## L12 Fe3Pt (Pm-3m), +0.5% biaxial strain in the (111) plane
EAM (force field) results
V/N: 12.0 Å³/atom
measured: unstrained Fe3Pt (Pm-3m): volume = 14.49 Å³/atom (diffraction)

## C₁₄H₁₄N₄O₄ (P1̄), (001) in-plane biaxial strain of +3%, no out-of-plane cell relaxation
r2SCAN+D3(BJ) results
remark: doubtful
electron effective mass m*: 3.67 m_e

## NaLiPb₂S₃ (Cm)
HSE12s+SOC results
V/N: 26.2 Å³/atom

## TaNb₂Ni₂Al₇ (Cm), uniaxial strain ε = -1.5% along [010]
HSE results
DOS within ~0.4 eV of EF: 0.376 states/eV per atom

## ordered Ta₀.₈Nb₀.₂Mo (P4/mmm)
SevenNet-l3i5 (machine-learned potential) results
softest optical mode frequency at q = 0 (negative if unstable): 43.54 cm⁻¹

## Sr₂PtAuGa₁₂ (I4/mmm), +1% isotropic strain within the (100) plane
HISS results
V/N: 19.9 Å³/atom

## Cd₄Hg₂SeSTe₄ (C222), -0.5% isotropic strain within the (001) plane
HSE results
V/N: 32.4 Å³/atom

## spinel nickel germanate
GGA-PBEsol results
Voigt–Reuss–Hill shear modulus: 75.01 GPa
isotropic Young's modulus in the Voigt–Reuss–Hill (VRH) scheme: 200.7 GPa
C11: 303.2 GPa
C12: 158.1 GPa
C44: 76.70 GPa
largest atomic spin magnetic moment: 1.562 Bohr magnetons
measured: ordered moment = 2.2 μB (cubic, for Ni, 4.2 K)

## LaPd₄Al₃ (C2/m), +1% isotropic strain within the (0001) plane
GGA-PBEsol results
remark: doubtful: it relaxed to a cell whose proportions differ from the given one's by over 8%
computed bandgap: 0.00 eV

## SnTe2 (Pa-3)
r2SCAN+rVV10 results
remark: doubtful
DOS within ~0.4 eV of EF: 0.527 states/eV per atom

## Ca₂CoNi₃ (C2/m), at the lattice parameters of Ca₂CoPt₃
GGA-PBEsol results
transverse elastic wave velocity in the polycrystal: 2.402 km/s
Debye temperature from elastic wave velocities: 306.1 K

## Fe2Pt (Fd-3m), spins parallel
DFT-LDA results
V/N: 11.9 Å³/atom